First-principles data

formula; symmetry; system; theory; density of electronic states g(E) within roughly 0.4 eV on either side of the Fermi level [states/eV per atom]; DOS spin polarization near E_F [%]; maximum site-projected spin moment [μ_B]; experiment
barium manganese arsenide; I4/mmm; spins ferromagnetic; rSCAN; 0.745; -2.00; 3.345; BaMn2As2 (tetragonal ThCr2Si2-type, I4/mmm): ordered moment 3.88 μB (for Mn, 10 K, neutron powder diffraction)